{"formula": "KPdCrF6", "sg": "F-43m, cubic", "xc": "HSE06", "V/N [Å3/atom]": 15}
{"formula": "NaVO3", "sg": "C2/c, monoclinic", "xc": "r2SCAN", "V/N [Å3/atom]": 12, "experiment": "NaVO3 (Cc): volume = 13.74 Å³/atom (diffraction)"}